Calculated properties

InAgSeS (space group Cc)
functional: r2SCAN+rVV10
band centre from the valence band top (filled shells, Se 4p): -2.71 eV
electrons per atom (filled shells, S 3p): 4.8
band centre from the valence band top (filled shells, S 3p): -3.16 eV

PtIr3Sc4 (space group P4/mmm)
functional: r2SCAN
plasma frequency: 5.09 eV
rms Fermi velocity: 7.28 ×10⁵ m/s
resistivity times mean free path: 15.0 ×10⁻¹⁶ Ω m²
lowest plasma frequency: 3.42 eV
highest plasma frequency: 7.37 eV
resistivity times mean free path along best axis: 7.73 ×10⁻¹⁶ Ω m²

Pt3LiB (space group P-62m)
functional: r2SCAN
volume: 13.8 Å³/atom
experimental value: volume 13.63 Å³/atom (diffraction)

NiTa3C (space group Cmcm)
functional: r2SCAN
states at the Fermi level: 0.71 per eV per atom